DFT results

Calculations on TiNb2MoN4 [P3m1] with PET-MAD-S 1.6 (machine-learned potential) yield a bulk modulus K of 252 GPa.
With PBE, we obtain for Sc3Ga2AlN6 [P3m1] (under biaxial strain of +3% in the (0001) plane, other dimensions fixed) an energy relative to the unstrained structure of 23.74 meV atom⁻¹ and an average in-plane stress (tensile positive) of 9.333 GPa.
With PBEsol, we obtain for Li3Al2Bi2 [C2/m] ((100) in-plane biaxial strain of -1.6%) a mean atomic volume of 22 Å^3/atom.
In experiments on AlAs (F-43m), the volume is 22.67 Å³/atom (diffraction). With PET-OMat-S (machine-learned potential), we obtain for WZ AlAs a mean atomic volume of 24 Å^3/atom.
Calculations on NbO2 [C2/m] with WC yield an electronic DOS in a window of about ±0.4 eV centered on the Fermi energy of 0.322 states/eV per atom.
Calculations on WNb [Cmmm] with r²SCAN yield a calculated bandgap of 0.0 eV.
With PBEsol, we obtain for CoRu [R-3m] a ρ_calc of 11.18 g cm⁻³, a mean NN distance of 2.544 Å, an a-axis lattice constant of 2.580 Å, a unit cell dimension c of 12.38 Å and a mean distance between the ruthenium site and the 12 closest atoms of 2.562 Å.
With PBE, we obtain for PtBi2 [P-3m1] (initially C2/m) an electronic DOS in a window of about ±0.2 eV centered on the Fermi energy of 0.640 states/eV per atom and an E − E(Pa-3) of 43.35 meV atom⁻¹.
As measured, BiFeO3 (R3c) has an ordered moment of 3.9 μB (for Fe, give or take 0.2, including the spin that spreads onto neighbouring oxygen, at 5 K, by inelastic neutron scattering, on a single crystal). Calculations on rhombohedral BiFeO3 [R3c] (+1.6% uniaxial strain along [0001], other dimensions held) with PBE (remark: not the ground state) yield an electronic DOS in a window of about ±0.2 eV centered on the Fermi energy of 0.597 states/eV per atom, a spin polarization near the Fermi level of -54.05 % and a largest local magnetic moment (spin contribution) of 3.193 μB.
Experiment gives SnO2 (P42/mnm) a volume of 11.97 Å³/atom (diffraction). Calculations on rutile SnO2 [P42/mnm] with PBE yield a mean atomic volume of 13 Å^3/atom.
With SCAN, we obtain for CsPbI2Br perovskite [P4/mmm] an average electron effective mass of 0.17 m_0.
Experimentally, unstrained Pb2FeTaO6 (alloy, R3m) has an ordered moment of 3.08 μB (for Fe, 10 K, neutron powder diffraction). With r2SCAN0, we obtain for Pb2FeTaO6 [Fm-3m] (+3% [111] uniaxial strain) (remark: not the ground state) a largest local magnetic moment (spin contribution) of 4.317 μB.
Calculations on V2TaCrC4 [C2/m] (using the V2TaMoC4 cell parameters) with PBEsol yield an electronic DOS in a window of about ±0.2 eV centered on the Fermi energy of 0.502 states/eV per atom, a spin polarization near the Fermi level of -1.48 % and a largest local magnetic moment (spin contribution) of 1.637 μB.
Experiment gives Ga2Se3 (Cc) a volume of 24.56 Å³/atom (diffraction). With PET-OMAD-S (machine-learned potential), we obtain for β-Ga2Se3 [Cc] a mean atomic volume of 24 Å^3/atom.
Calculations on Al3As2Sb [P3m1] with PBEsol yield a directionally averaged hole effective mass (harmonic mean) of 0.223 m_0, a G_H of 34.81 GPa, an E_Hill of 88.45 GPa, a single-crystal elastic constant C11 of 116.4 GPa and a single-crystal elastic constant C12 of 40.15 GPa.
Calculations on Sr2SeSO2 [Cc] (under biaxial strain of +3% in the (001) plane, other dimensions fixed) with PBEsol yield an energy relative to the unstrained structure of 14.11 meV atom⁻¹ and an average in-plane stress (tensile positive) of 3.506 GPa.
With PBE+U, we obtain for CaYCo4O7 [C2] a heat of formation of -2.1 eV/atom.
Calculations on MgCdZrGeO6 [R3] with SevenNet-0 (machine-learned potential) yield a single-crystal elastic constant C44 of 75.08 GPa, an isotropic Poisson ratio (VRH) of 0.302, a polycrystalline P-wave velocity of 6.824 km s⁻¹, a polycrystalline shear wave velocity of 3.631 km s⁻¹ and a θ_D from the mean sound velocity of 533.7 K.
With HSE06@PBE, we obtain for nitratine (NaNO3) (at 2 gigapascals) a calculated bandgap of 5.2 eV.
Calculations on Sr4Mn2TlO9 [Fmm2] with PBE+U yield an a-axis lattice constant of 5.464 Å, a b-axis lattice constant of 29.88 Å and a unit cell dimension c of 5.504 Å.
Calculations on Ba2TiSnO6 [P4/mmm] (-2.4% [001] uniaxial strain) with r²SCAN yield an average electron effective mass of 0.40 m_0.
With PBEsol+U, we obtain for a nanosheet of Ti2Cl3Br3 a magnetization M of 0.2 μ_B/atom.
With PBEsol, we obtain for Na2LiScF6 [Fm-3m] a calculated bandgap of 6.1 eV.
In experiments on unstrained LaCoO3 (R-3c), the band gap is 0.3 eV (at an unstated temperature, by optical conductivity). Calculations on LaCoO3 [Imma] (-4.5% biaxial strain in the (010) plane) with WC yield a calculated bandgap of 0.0 eV.
With PBE, we obtain for Pb2F2ClBr [P4mm] (-3% uniaxial strain along [100]) a lowest optical phonon frequency at Γ (imaginary shown as negative) of 27.22 cm⁻¹, a mean high-frequency relative permittivity of 4.734 and a directionally averaged long-wavelength refractive index of 2.176.
Calculations on Mg2Zn2S3Se [P1] (P1 chemical order, 67% hetero-pairs) with PBEsol yield an E − E(Cm order, 58% unlike pairs) of 7.556 meV atom⁻¹.
Calculations on Zr3TiO8 [I-42m] ((001) in-plane biaxial strain of +1%) with PBE yield an a-axis lattice constant of 5.121 Å, a unit cell dimension c of 10.49 Å, a ρ_calc of 5.425 g cm⁻³, a mean NN distance of 1.999 Å, a shortest O–neighbor distance in the first coordination shell of 1.865 Å and a distance from O to its farthest first-shell neighbor of 2.232 Å.
With PBE, we obtain for In4AlGa3N7P [Pm] (+3% biaxial strain in the (001) plane) an energy relative to the unstrained structure of 17.07 meV atom⁻¹ and an average in-plane stress (tensile positive) of 6.159 GPa.
Calculations on LaAlTa2Se8 [C2] with HSE06@PBE yield a calculated min. direct gap of 1.302 eV.
With Stillinger-Weber (force field), we obtain for Cd2Hg3S3Se2 [R3m] a G_H of 27.14 GPa, an E_Hill of 70.60 GPa, a single-crystal elastic constant C11 of 97.51 GPa, a single-crystal elastic constant C12 of 40.70 GPa, a single-crystal elastic constant C13 of 37.92 GPa and a single-crystal elastic constant C33 of 102.9 GPa.
With vdW-DF-cx, we obtain for elpasolite Cs2LiLaCl6 (strained +0.75% in shear between [001] and [110]) an energy relative to the unstrained structure of 0.060 meV atom⁻¹ and a shear stress of 0.086 GPa.
With AM05, we obtain for GeSi3O8 [Immm] a directionally averaged hole effective mass (harmonic mean) of 1.293 m_0.